Crystal & Symmetry & System & Functional & Cell volume per atom [Å^3/atom] & measured \\
\hline
hexagonal Pt$_{2}$In & No. 194 & under an applied pressure of 20 GPa & r²SCAN & 15.6 & - \\
orthorhombic ThMoB$_{4}$ & No. 65 & - & PET-MAD-S 1.6 (machine-learned potential) & 11.2 & volume 11.35 Å³/atom (diffraction) \\
4H-carborundum & No. 186 & under an applied pressure of 12 GPa & GGA-PBEsol & 9.9 & SiC (R3m) at ambient pressure: volume 10.33 Å³/atom (diffraction) \\
La5YO9 & Cm & -3.6% biaxial strain in the (010) plane & MACE-MPA-0 (machine-learned potential) & 15.6 & - \\
trigonal MgZn$_{2}$O$_{3}$ & No. 156 & under an applied pressure of 12 GPa & GGA-PBE & 11.3 & - \\
CuPt-ordered Ga$_{0.5}$Al$_{0.5}$As & - & - & GGA-PBEsol & 22.8 & - \\
M'-YTaO4 & P2/c & +1.2% biaxial strain in the (001) plane & GGA-PBEsol & 12.3 & unstrained YTaO4 (P2/c): volume 12.25 Å³/atom (diffraction) \\
ordered In0.2Ga0.2Al0.6As & R3m & ε_biax = +0.75% in the (0001) plane & GFN1-xTB (tight binding) & 23.1 & - \\